First-principles data

According to HSE, AgMg2InS4 (Pmn21) has a calculated E_gap of 2.9 eV.
According to r²SCAN, the (10-14) surface of HfZrN2 (R-3m) has a surface energy σ of 1.6 J/m².
According to r²SCAN, at 300 K with vibrations, SmTa26C27 (P-3m1) has a r2SCAN volume at room temperature including vibrational effects of 11.38 Å³/atom.
At the r²SCAN level, HfNiB2 (Cmcm) shows a mass density of 10.71 g/cc, an E_hull (compound itself excluded from the hull) of 46 meV atom⁻¹, a cohesive energy (E_coh) of 6.65 eV per atom and a density of states at the Fermi level of 0.25 per eV per atom.
According to r²SCAN, VFe7RuPd (P4mm) has a compression modulus of 180 GPa.
At the r²SCAN+U level, a (01-12) slab of NaFe(CO3)(SeO3) (R3) shows a surface energy σ of 0.3 J/m².
According to r²SCAN, the (100) surface of SrNd2O4 (Pnma) has a surface energy σ of 1.0 J/m².
Experimentally, LaF3 (hexagonal, P-3c1) has a formation enthalpy of -1731.8 kJ/mol (298 K). At the r²SCAN+D4 level, lanthanum(III) fluoride (P63/mmc) shows an enthalpy of formation of -4.3 eV per atom.
According to r²SCAN+rVV10, Ag2Nb3O7F3 (Cc) has a mass density of 5.52 g/cc and a cohesive energy (E_coh) of 5.77 eV per atom.
At the HSE level, BaMgO2 (P3121) shows a calculated E_gap of 4.8 eV.
According to r²SCAN+rVV10, In3Te2 (P-3m1) has a volume of 32 Å³/atom.
According to the study of doping limits (r²SCAN, against HSE06's band edges), LaZnPO (P4/nmm) has an E_pin(p-type) − E_VBM of 0.01 eV and an n-type dopability limit below the conduction-band minimum (CBM) of 0.03 eV.
At the the study of a defect (r²SCAN, against HSE06's band edges) level, hydrogen at an interstitial site in perovskite strontium hafnium sulfide (Pnma) shows a defect formation energy (DFE) with E_F at the center of the band gap, under defect-favoring growth conditions of 0.88 eV and an E_f(H_i⁺, E_F = E_VBM) of -0.28 eV.
According to r²SCAN+rVV10, a (111) slab of Tl3AgI4 (Pmmn) has a surface energy σ of 0.3 J/m².
According to r²SCAN+rVV10, Ta2PdSe6 (Cc) has a net magnetization of 0.0 μB/atom.
According to r²SCAN+rVV10, LiMg3InO5 (Cmcm) has a net magnetization of 0.0 μB/atom.
At the r²SCAN level, the (211) surface of LuSc2WRu4 (Fd-3m) shows a surface energy σ of 2.4 J/m².
According to r²SCAN+rVV10, Mg5Sn3P6Te2 (I-43m) has an enthalpy of formation of -0.5 eV per atom.
At the r²SCAN level, Hf2GeSeS4 (R3m) shows a calculated E_gap of 0.6 eV.
When SrSiN2 (P21/c) is measured, the optical gap is 4.2 eV (roughly, at an unstated temperature). According to HSE, SrSiN2 (P21/c) has a calculated E_gap of 4.1 eV.
According to r²SCAN, Ca3Mg5S8 (R-3m) has an enthalpy of formation of -1.9 eV per atom.
According to r²SCAN, bismuth scandium oxide (R3c) has a mass density of 7.27 g/cc, an E_hull (compound itself excluded from the hull) of 27 meV atom⁻¹ and a cohesive energy (E_coh) of 5.51 eV per atom.
At the HSE level, OsC2O2I2 (P21/c) shows a calculated E_g^dir of 3.28 eV and a calculated E_gap with SO coupling of 3.11 eV.
At the r²SCAN+rVV10 level, CdSeS (P213) shows a net magnetization of 0.0 μB/atom.